MACE-MPA-0 (machine-learned potential) run on PbCdS2 (I4/mcm) finished: volume = 23 Å³/atom
DFT-PBEsol run on FeVO4 (Cmmm), at 15 GPa finished: volume = 9 Å³/atom; vs experimental value: FeVO4 (Cmcm) at ambient pressure: volume = 11.86 Å³/atom (diffraction)
PBE+D3(BJ) run on ordered AuBr0.5I0.5 (Amm2) finished: volume = 28 Å³/atom
PBE+D3(BJ) run on ordered Sb2Se0.5Te2.5 (R-3m), -0.75% biaxial strain in the (001) plane finished: volume = 30 Å³/atom
DFT-PBEsol run on ordered CrW0.5Mo0.5N2 (P3m1), -2.4% biaxial strain in the (0001) plane (remark: doubtful) finished: volume = 9 Å³/atom
PBE+U run on Li2FeOF3 (P41) finished: volume = 11 Å³/atom
DFT-PBEsol run on Pb2SnTiO6 (P4mm), at 12 GPa finished: volume = 12 Å³/atom
DFT-PBE run on InGa3N3Sb (Pmm2), -0.8% uniaxial strain along [100] finished: volume = 16 Å³/atom